First-principles data

PW91 predicts that CoFe (space group R-3m) has a magnetic moment per atom of 1.8 μ_B/atom. In experiments on CoFe (Pm-3m), the saturation moment per atom is 2.5 μB (0 K).
DFT (PBE) gives Sr2HgP2 (space group Ibam) a volume per atom of 28 Å³/atom.
DFT (PBEsol) predicts that BaSrHf2Au4Bi4 (space group R3m) has a density of 10.86 g/cm³, a mean nearest-neighbor separation of 2.893 angstrom, an a-axis lattice constant of 4.675 angstrom, a length of lattice vector c of 53.44 angstrom and an Au-site bond distance averaged over the first neighbor shell of 2.903 angstrom.
AM05 gives ordered Hg0.5Mg0.5S (space group P3m1) a theoretical energy gap of 0.7 eV.
DFT-LDA gives ZnCdHgSe3 (space group P3m1) a volume per atom of 25 Å³/atom.
PET-OMat-S (machine-learned potential) gives Na2PdI6 (space group Fm-3m) (remark: without LO-TO splitting) a highest Γ-point phonon frequency of 201 1/cm.
PW91 gives zinc blende CdS a theoretical energy gap of 1.0 eV. Experiment gives CdS (F-43m) a band gap of 2.42 eV (sphalerite, 298 K).
WC predicts that AlCo (space group Pm-3m) (using the TiCo cell parameters) has a theoretical energy gap of 0.0 eV. When unstrained AlCo (Pm-3m) is measured, the band gap is 0 eV (metallic, no gap).
DFT (PBEsol) predicts that Ga2BAs3 (space group P3m1) ((0001) biaxial strain, ε = +2%) (remark: doubtful: the gap is so narrow that the bands may be crossed or inverted) has a theoretical Eg (direct) of 0.032 eV.
LAK predicts that MgHg5S3Se3 (space group Pm) (using the MgCd5S3Se3 cell parameters) has a theoretical Eg (direct) of 0.264 eV.
SCAN gives TaAs (space group I4_1md) (remark: doubtful: it includes the strain energy of another functional's geometry) a formation energy from the elements of -0.6 eV per atom.
GW (G₀W₀@LDA) predicts that MgZrO3 (space group P4mm) has a theoretical Eg (direct) of 4.424 eV.
GFN1-xTB (tight binding) predicts that Ti8N5 (space group P-4m2) (-0.75% biaxial strain in the (100) plane) has a ΔE vs. the undeformed cell of 0.663 meV atom⁻¹ and a half-trace of the in-plane stress tensor (compression negative) of -1.589 GPa.
HSE06 hybrid DFT predicts that WMoSTe3 (space group P3m1) (-1.2% biaxial strain in the (0001) plane) has a theoretical Eg (direct) of 0.922 eV.
DFT (PBEsol) predicts that Pb2BiTaO6 (space group P4/mmm) has a density of 9.959 g/cm³, a mean nearest-neighbor separation of 2.223 angstrom, an a-axis lattice constant of 4.212 angstrom, a length of lattice vector c of 8.464 angstrom and a Ta-site bond length averaged over the 2 nearest neighbours of 1.929 angstrom.
DFT (PBE) predicts that HfZr2TiO8 (space group I-42m) (uniaxial [001] strain of -1.6%) has a volume per atom of 11 Å³/atom.
HSE06@PBE gives MoSeTe (space group P-3m1) (under biaxial strain of +3% in the (0001) plane, other dimensions fixed) a theoretical Eg (direct) of 1.554 eV.
AM05 predicts that Sr2InVO6 (space group Fm-3m) (on the lattice of Sr2InTaO6) has a theoretical energy gap of 1.5 eV.
WC gives YbSi (space group Cmcm) (uniaxial [100] strain of +0.8%) a mean magnitude of the group velocity on the Fermi surface of 0.694 10⁵ m/s.
HSE06 hybrid DFT gives Ni2Fe2N (space group P4/mmm) a magnetic moment per atom of 1.4 μ_B/atom.
DFT (PBEsol) predicts that SnCdTe2 (space group R-3m) has a volume per atom of 29 Å³/atom.
DFT-LDA predicts that rock salt BP has a volume per atom of 10 Å³/atom. Experimentally, BP (F-43m) has a volume of 11.77 Å³/atom (diffraction).
DFT (PBEsol) predicts that brunogeierite (Fe2GeO4) has a volume per atom of 10 Å³/atom. As measured, it has a volume of 10.63 Å³/atom (diffraction).
DFT (PBEsol) gives HfZrSnSiSe8 (space group Pmmm) a density of 5.826 g/cm³, a mean nearest-neighbor separation of 2.572 angstrom, an a-axis lattice constant of 3.781 angstrom, a unit-cell parameter b of 8.866 angstrom, a length of lattice vector c of 8.914 angstrom and a Se-site bond distance averaged over the first neighbor shell of 2.664 angstrom.
PBEsol+D3(BJ) gives ordered Hg0.5Cd0.5Se (space group P3m1) (under 1 GPa pressure) (remark: without LO-TO splitting) a highest Γ-point phonon frequency of 197 1/cm.
GLLB-SC gives Ga5AlP6 (space group Cm) (applied [001]–[010] shear of +2.25%) (remark: doubtful: the result may have an error that comes from the set-up or the analysis) a directionally averaged hole effective mass (harmonic mean) of 0.294 mₑ.
LAK predicts that Li2BiNbO6 (space group Amm2) (uniaxial [010] strain of -3%) (remark: doubtful) has a directionally averaged hole effective mass (harmonic mean) of 3.889 mₑ.
rigid-ion Morse (force field) gives Ba2ZrTiO6 (space group Pmm2) (under 9 GPa pressure) (remark: doubtful) a volume per atom of 13 Å³/atom.
rigid-ion Morse (force field) gives GeSi2O6 (space group C222) (+2% [001] uniaxial strain, lateral dimensions fixed) a ΔE vs. the undeformed cell of 3.298 meV atom⁻¹ and an axial stress under uniaxial loading (tensile positive) of 3.539 GPa.
DFT (PBEsol) gives RuNbN2 (space group P3m1) (under 6 GPa pressure) a volume per atom of 12 Å³/atom.
DFT-LDA gives CSi2 (space group Cm) a volume per atom of 13 Å³/atom.
DFT-LDA predicts that Zn4S3Se (space group P3m1) (-1% uniaxial strain along [0001]) has a directionally averaged hole effective mass (harmonic mean) of 0.357 mₑ, a ΔE vs. the undeformed cell of 0.980 meV atom⁻¹ and an axial stress under uniaxial loading (tensile positive) of -1.309 GPa.